DFT results

When the Ga_Co defect (site 2 of 2) in orthorhombic MnFe4Co2 [Fmm2, #42] (25% Ga doping) is calculated with DFT (PBEsol), the density of states within about 0.4 eV of the Fermi energy is 1.062 states/eV per atom, the spin polarization near the Fermi level is 2.94 %, the total magnetization of the cell is 23.38 μ_B and the highest spin magnetic moment among all atomic sites is 2.536 μ_B.

When a free-standing 2D crystal of Bi2Te3 (dibismuth tritelluride) is calculated with HSE06 hybrid DFT, the ionisation energy is 5.68 eV.

We ran AM05 on Se substituting for N in RuCd2C6N6 [P-31m] (1 in 18) (remark: doubtful: it includes the strain energy of another functional's geometry) and found that its substitution energy is 3.16 eV.

When cubic PtGaGe(110) surface [F-43m, #216] (8.4 Å thick) is calculated with r2SCAN meta-GGA, the work function φ is 4.86 eV.

When monoclinic CoCuAl [P2_1/m, #11] is calculated with DFT (PBEsol), the lowest optical phonon frequency at Γ (imaginary shown as negative) is 76.99 cm^-1.

When Sc substituting for Ta (next to 12 Co and 4 Ta) in TiTa3Co8 [P-4m2] (1 in 6) is calculated with DFT (PBEsol), the density of states within about 0.4 eV of the Fermi energy is 1.373 states/eV per atom, the spin polarization near the Fermi level is -11.86 %, the total magnetization of the cell is 5.153 μ_B and the highest spin magnetic moment among all atomic sites is 0.375 μ_B.

We ran r2SCAN meta-GGA on hcp nickel(11-20) surface (7.3 Å thick) and found that its net magnetization is 0.75 Bohr magnetons per atom.

We ran HSE06 hybrid DFT on orthorhombic BaTeS3(001) surface [Pnma, #62] (16.5 Å thick) and found that its mean nearest-neighbour distance is 2.532 angstrom, its slab thickness d between the centres of the outermost atoms is 15.39 angstrom and its minimum interatomic distance is 2.341 angstrom.

When TiVN2 [P4/mmm] is calculated with vdW-DF-cx, the density of states within about 0.4 eV of the Fermi energy is 0.655 states/eV per atom, the GH is 185.8 GPa, the E_VRH is 464.0 GPa, the Poisson's ratio (Hill) is 0.249, the longitudinal wave velocity of the polycrystalline aggregate is 9.762 km s⁻¹ and the shear sound speed (polycrystalline) is 5.645 km s⁻¹.

When the La_K defect in monoclinic KNbO3 (potassium metaniobate) [Pm, #6] (sublattice concentration 1/6) is calculated with r2SCAN meta-GGA, the calculated maximum gap around the Fermi energy is 2.309 eV and the calculated ε(lowest unoccupied) − ε(highest occupied) is 0.000 eV.

When Mg substituting for Li in Li3TaO4 [I-43m] (1 in 12) is calculated with GW (G₀W₀@r2SCAN), the calculated maximum gap around the Fermi energy is 4.416 eV and the calculated ε(lowest unoccupied) − ε(highest occupied) is 1.127 eV. As measured, undoped Li3TaO4 (alloy, Fm-3m) has a band gap of 4.65 eV.

When orthorhombic Rh5CuAl6(001) surface [Immm, #71] (6.4 Å thick) is calculated with DFT (PBEsol), the E_surf is 1.82 J/m².

We ran BEEF-vdW on monoclinic VMo4GeSi2 [C2/c, #15] and found that its density of states within about 0.4 eV of the Fermi energy is 0.605 states/eV per atom.

We ran GAM on the V_Ag[0] defect (9-fold site) in hexagonal Mg6YAg4 [P-6m2, #187] (33-site supercell, all Δμ = 0 relative to the elemental phases) (remark: doubtful: it includes the strain energy of another functional's geometry) and found that its formation energy is 0.07 eV.

When vanadium incorporated on the molybdenum sublattice in cubic MoAl12 [Im-3, #204] (sublattice concentration 1/4) is calculated with r2SCAN meta-GGA, the lattice parameter along the a axis is 7.530 angstrom, the average distance from the dopant site to its 12 nearest neighbors is 2.675 angstrom and the lattice volume change on a per-atom basis is -0.210 %.

When the (110) surface of Cs2S [Pnma] (13.5 Å film) is calculated with HSE06 hybrid DFT, the calculated direct band gap is 2.296 eV.